Computed values

At the RPBE level, Ag2CeSi2 [I4/mmm] shows a largest local magnetic moment (spin contribution) of 0.561 μ_B. In the lab, it shows an ordered moment of 0.93 μB (for Ce).
According to DFT-LDA, TiIn2MnO6 [P-6m2] (-2% uniaxial strain parallel to [11-20]) has a largest local magnetic moment (spin contribution) of 3.120 μ_B, a strain-induced change in total energy of 3.005 meV per atom and an axial stress under uniaxial loading (tensile positive) of -3.933 GPa.
According to PBE+U, Mn3AsF12 [Im-3m] has a largest local magnetic moment (spin contribution) of 4.460 μ_B.
At the HSEsol level, MnMgTe2 [Pmn21] (remark: not the ground state) shows a largest local magnetic moment (spin contribution) of 4.508 μ_B.
At the r²SCAN level, Ni3YSr2O7 [Pmm2] shows a largest local magnetic moment (spin contribution) of 1.460 μ_B.
At the PBE+U level, FeOCl [P2/c] shows a largest local magnetic moment (spin contribution) of 3.767 μ_B.
According to GGA-PBEsol, 2H-MnBaO3 [P63/mmc] (antiferromagnetic order between adjacent (0001) planes) has a largest local magnetic moment (spin contribution) of 2.389 μ_B and an E − EFM (FM-initialized reference) of -282.7 meV per Mn atom. In experiments on MnBaO3 (P63/mmc), the ordered moment is 1.31 μB (for Mn, 1.7 K, neutron powder diffraction).
According to PBE+U, Ni8Gd3Sb4 [Fm-3m] has a largest local magnetic moment (spin contribution) of 6.910 μ_B.